1. cubic Na₆O₂BrCl (space group #225): HSE06@PBE computed width of the largest electronic gap close to EF 3.684 eV, computed occupied-unoccupied gap 3.684 eV
2. KO₃Cl phase II (space group #160), Rb replacing K, 1 out of 7: r2SCAN computed width of the largest electronic gap close to EF 5.559 eV, computed occupied-unoccupied gap 5.559 eV [expt.: undoped KO3Cl (P21/m): band gap = 8.0 eV (reflection and photoemission yield spectra)]